First-principles data

According to r2SCANh, α-Bi2O3 in P21/c has a mean atomic volume of 16.7 A^3/atom. In experiments on Bi2O3 (P21/c), the volume is 16.51 Å³/atom (diffraction).